First-principles data

Formula  Symmetry  Case  expt.  Functional  Remark  Result
Sr2GaMnO5F  Pmmm, no. 47  -  -  DFT (PBEsol)  not the ground state  a 3.796 angstrom; unit-cell edge length b 3.890 angstrom; c-axis lattice parameter 7.668 angstrom; calculated density 5.849 g cm⁻³; average nearest-neighbor distance 2.046 angstrom
ordered Hf0.75Ti0.25O2  Cmmm, no. 65  -  -  r2SCAN meta-GGA  -  a 7.031 angstrom; unit-cell edge length b 9.962 angstrom; c-axis lattice parameter 3.529 angstrom; calculated density 9.557 g cm⁻³; average nearest-neighbor distance 2.133 angstrom
ordered Mg0.5Cd0.25Zn0.25O  P4/mmm, no. 123  -  -  DFT (PBE)  -  a 4.455 angstrom; c-axis lattice parameter 4.455 angstrom; calculated density 5.453 g cm⁻³; average nearest-neighbor distance 2.228 angstrom
ordered PbHf0.5Ti0.5O3  P4/mmm, no. 123  -  -  DFT (PBE)  -  a 4.088 angstrom; c-axis lattice parameter 8.082 angstrom; calculated density 9.056 g cm⁻³; average nearest-neighbor distance 2.160 angstrom; shortest O–neighbor distance in the first coordination shell 1.927 angstrom; d_max from O to its first coordination shell 2.114 angstrom
alpha-sodium hydroxide  -  6 GPa  NaOH (Cmcm) at ambient pressure: density = 2.03 g/cm³; NaOH (alpha, orthorhombic, Cmcm): a = 3.404 Å (300 K, Cmcm setting, synchrotron powder X-ray diffraction, on the paper's own axes)  DFT (PBE)  -  a 3.273 angstrom; unit-cell edge length b 9.822 angstrom; c-axis lattice parameter 3.450 angstrom; calculated density 2.420 g cm⁻³; average nearest-neighbor distance 1.411 angstrom; shortest O–neighbor distance in the first coordination shell 0.973 angstrom
WSTe  P-6m2, no. 187  -  -  rVV10  -  a 3.401 angstrom; c-axis lattice parameter 26.79 angstrom; calculated density 8.504 g cm⁻³; average nearest-neighbor distance 2.591 angstrom
magnesium titanate (MgTiO3)  P4mm, no. 99  -  MgTiO3 (R-3): density = 3.91 g/cm³ (298 K)  PBE+D3(BJ)  -  a 3.698 angstrom; c-axis lattice parameter 4.560 angstrom; calculated density 3.200 g cm⁻³; average nearest-neighbor distance 1.879 angstrom
barium monoferrite (BaFe2O4)  Cm, no. 8  -  -  PBE+U  -  a 19.31 angstrom; unit-cell edge length b 8.543 angstrom; c-axis lattice parameter 5.475 angstrom; conventional-cell β 90.00 degrees